First-principles data

DFT (r2SCAN) gives orthorhombic calcium aluminum germanide (Ca<sub>4</sub>Al<sub>5</sub>Ge<sub>6</sub>) [Cmc2<sub>1</sub>] an average volume per atom of 21.6 Å³ per atom. r²SCAN+rVV10 predicts that triclinic C<sub>22</sub>H<sub>30</sub>MnN<sub>12</sub>O<sub>8</sub> [P-1] has an average volume per atom of 9.0 Å³ per atom. DFT (r2SCAN) predicts that monoclinic La-Pt-Al compound La<sub>3</sub>Pt<sub>4</sub>Al<sub>7</sub> [C2/m] has an average volume per atom of 19.7 Å³ per atom. DFT (r2SCAN) predicts that monoclinic Y<sub>2</sub>Ti<sub>2</sub>SiO<sub>9</sub> [C2/m] has an average volume per atom of 11.5 Å³ per atom. r²SCAN+rVV10 gives Sr6Sb3As [P21/c] an average volume per atom of 39.3 Å³ per atom. DFT (r2SCAN) gives SrMnTa2N4 [Cmcm] an average volume per atom of 11.9 Å³ per atom. DFT (r2SCAN) predicts that tetragonal Cu-Au-In compound CuAu<sub>4</sub>In<sub>4</sub> [I-42m] has an average volume per atom of 21.8 Å³ per atom. DFT (r2SCAN) predicts that orthorhombic Na<sub>2</sub>YMoO<sub>4</sub>(PO<sub>4</sub>) [Ibca] has an average volume per atom of 14.4 Å³ per atom. r²SCAN+rVV10 predicts that Sr2AgCl6 [P21/c] has an average volume per atom of 25.3 Å³ per atom. DFT (r2SCAN) gives tetragonal Zr-Pd-Bi compound ZrPd<sub>15</sub>Bi<sub>4</sub> [P4/mmm] an average volume per atom of 17.0 Å³ per atom. r²SCAN+rVV10 predicts that monoclinic barium silver gold iodide (Ba<sub>6</sub>Ag<sub>2</sub>AuI<sub>3</sub>) [C2/m] has an average volume per atom of 41.6 Å³ per atom. DFT (r2SCAN) gives orthorhombic iron indium uranium sulfide (FeInUS<sub>3</sub>) [Cmcm] an average volume per atom of 24.0 Å³ per atom. DFT (r2SCAN) predicts that FeSb4 [C2221] has an average volume per atom of 24.2 Å³ per atom. DFT (r2SCAN) gives TaCuAu4 [P4/mmm] an average volume per atom of 16.5 Å³ per atom. r²SCAN+rVV10 gives monoclinic HfP<sub>2</sub>S<sub>8</sub> [C2/m] an average volume per atom of 24.0 Å³ per atom. DFT (r2SCAN) gives tetragonal magnesium iron phosphide (MgFeP) [P4/nmm] an average volume per atom of 14.8 Å³ per atom. r²SCAN+rVV10 predicts that Th3P4-type Nd<sub>3</sub>Se<sub>4</sub> has an average volume per atom of 25.1 Å³ per atom. DFT (r2SCAN) predicts that tetragonal cesium zinc fluoride (Cs<sub>3</sub>ZnF<sub>5</sub>) [I4/mcm] has an average volume per atom of 22.2 Å³ per atom. DFT (r2SCAN) gives orthorhombic La-In-Ga compound La<sub>5</sub>In<sub>2</sub>Ga [Pbam] an average volume per atom of 31.9 Å³ per atom. r²SCAN+rVV10 gives Li3La2NpSe6 [C2/m] an average volume per atom of 25.2 Å³ per atom. DFT (r2SCAN) predicts that monoclinic potassium cadmium hafnium sulfide (K<sub>2</sub>CdHfS<sub>4</sub>) [P2/m] has an average volume per atom of 23.9 Å³ per atom. DFT (r2SCAN) gives cubic neodymium osmium oxide (Nd<sub>4</sub>Os<sub>6</sub>O<sub>19</sub>) [I23] an average volume per atom of 12.4 Å³ per atom. Experiment gives it a volume of 12.39 Å³/atom (diffraction). DFT (r2SCAN) gives tetragonal V-Co-Ni-Ga compound VCoNiGa [I-4m2] an average volume per atom of 12.0 Å³ per atom. DFT (r2SCAN) predicts that rhombohedral Ho-Pt compound Ho<sub>3</sub>Pt<sub>4</sub> [R-3] has an average volume per atom of 20.0 Å³ per atom.